Calculated properties

Calculations on ZrGe2SiO8 [C2] with MACE-MPA-0 (machine-learned potential) yield an E_f of -2.41 eV/atom.
With PBE+D3(BJ), we obtain for Sc2CuS3Se [P-6m2] a calculated energy band gap of 0.00 eV.
With PBEsol, we obtain for ordered Cd0.5Hg0.5S [P-4m2] (+4.5% shear strain between [110] and [001]) a ⟨dNN⟩ of 2.529 Å, a smallest first-neighbour distance of cadmium of 2.524 Å and a longest center-to-vertex distance in the Cd coordination polyhedron of 2.533 Å.
With PBE+D3(BJ), we obtain for SiSe2 [Ibam] (at 8 GPa) a volume of 20.9 Å³/atom.
Calculations on trigonal Cs3Sb2Cl9 [P321] (at 6 GPa) with SevenNet-0 (machine-learned potential) yield a volume of 27.1 Å³/atom. In the lab, Cs3Sb2Cl9 (P321) at ambient pressure shows a volume of 33.68 Å³/atom (diffraction).
Calculations on Cr3Si [Fm-3m] (+1% biaxial strain in the (110) plane) with revPBE (remark: doubtful) yield a density of states N(E) averaged over approximately EF ± 0.2 eV of 0.621 states/eV per atom, an average vF of 2.674 10⁵ m/s, a spin polarization ratio near the Fermi energy of -45.13 % and a largest atomic spin magnetic moment of 1.365 Bohr magnetons.
Calculations on ordered PtGe0.5Si0.5 [P2_1/m] (-0.5% biaxial strain in the (001) plane) with AM05 yield a density of states N(E) averaged over approximately EF ± 0.2 eV of 0.245 states/eV per atom, an E_strained − E_unstrained of 0.563 meV atom⁻¹ and a half-trace of the in-plane stress tensor (compression negative) of -1.302 GPa.
Calculations on Pb2ZrHfO6 [Fm-3m] with r²SCAN yield a calculated energy band gap of 2.90 eV.